First-principles data

Within GGA-PBEsol, HfFeMg4 (F-43m) (remark: not the ground state; without LO-TO splitting) is found to have a top zone-centre optical mode of 485 cm⁻¹.
Co4AgPd (No. 123) was studied in PET-OMat-S (machine-learned potential) (remark: without LO-TO splitting), where its top zone-centre optical mode equals 251 cm⁻¹.
Within r2SCAN meta-GGA, Na2FeC5N6H4O3 (No. 58) (-3% equibiaxial strain in (001)) (remark: without LO-TO splitting) is found to have a top zone-centre optical mode of 3792 cm⁻¹. As measured, unstrained Na2FeC5N6H4O3 (Pnnm) has a highest zone-centre phonon of 3630 cm⁻¹ (FTIR).
TaGeSe2 (No. 194) was studied in GGA-PBEsol (remark: without LO-TO splitting), where its top zone-centre optical mode equals 287 cm⁻¹.
Within GGA-PBEsol, Fe2IrB3 (R32) (remark: without LO-TO splitting) is found to have a top zone-centre optical mode of 674 cm⁻¹.
Within GGA-PBEsol, an isolated sheet of VS2 (remark: without LO-TO splitting) is found to have a top zone-centre optical mode of 454 cm⁻¹.
Lu2Pt5Si2 (No. 123) was studied in r2SCAN meta-GGA (remark: without LO-TO splitting), where its top zone-centre optical mode equals 489 cm⁻¹.
Within MACE-MPA-0 (machine-learned potential), Sn2HfO4 (No. 135) (remark: without LO-TO splitting) is found to have a top zone-centre optical mode of 592 cm⁻¹.
VNbTiRu3 (P4mm) was studied in MACE-MPA-0 (machine-learned potential) (remark: without LO-TO splitting), where its top zone-centre optical mode equals 285 cm⁻¹.
C2H8Cl2N4Se2Zn (No. 2) was studied in rVV10 (remark: without LO-TO splitting), where its top zone-centre optical mode equals 3553 cm⁻¹.
Sc3Ni2Cd (No. 123) was studied in GGA-PBEsol (remark: without LO-TO splitting), where its top zone-centre optical mode equals 265 cm⁻¹.
Sn3Zn3Se5Te (No. 99) was studied in PET-OMAD-S (machine-learned potential) (remark: without LO-TO splitting), where its top zone-centre optical mode equals 203 cm⁻¹.
MgHfYAg (No. 99) was studied in PET-MAD-S 1.6 (machine-learned potential) (remark: without LO-TO splitting), where its top zone-centre optical mode equals 210 cm⁻¹.
Within MACE-MPA-0 (machine-learned potential), CaZnCdSeO6 (No. 146) (remark: without LO-TO splitting) is found to have a top zone-centre optical mode of 662 cm⁻¹.
Fe2AlSi (P4/mmm) was studied in GGA-PBEsol (remark: without LO-TO splitting), where its top zone-centre optical mode equals 385 cm⁻¹.
Within r2SCAN meta-GGA, marcasite-type FeSe2 (No. 58) (remark: without LO-TO splitting) is found to have a top zone-centre optical mode of 318 cm⁻¹.
Within r2SCAN meta-GGA, SrEu4Mg (No. 123) (remark: without LO-TO splitting) is found to have a top zone-centre optical mode of 175 cm⁻¹.
NbRhAl5 (No. 123) was studied in PET-OMAD-S (machine-learned potential) (remark: without LO-TO splitting), where its top zone-centre optical mode equals 361 cm⁻¹.
HfAlPd6 (No. 123) was studied in PET-OMat-S (machine-learned potential) (remark: without LO-TO splitting), where its top zone-centre optical mode equals 234 cm⁻¹.
Within GGA-PBEsol, Sr3Hg2P4 (No. 12) (remark: without LO-TO splitting) is found to have a top zone-centre optical mode of 407 cm⁻¹.
Within GGA-PBEsol, Na2H2Te (No. 15) (remark: without LO-TO splitting) is found to have a top zone-centre optical mode of 3970 cm⁻¹.
Within PET-OMAD-S (machine-learned potential), InGa4P4Sb (No. 160) (remark: without LO-TO splitting) is found to have a top zone-centre optical mode of 361 cm⁻¹.
Ta3W4 (I4/mmm) was studied in PET-OMat-S (machine-learned potential) (remark: without LO-TO splitting), where its top zone-centre optical mode equals 197 cm⁻¹.
Within SevenNet-0 (machine-learned potential), WCo4Ti5 (P4/mmm) (remark: without LO-TO splitting) is found to have a top zone-centre optical mode of 244 cm⁻¹.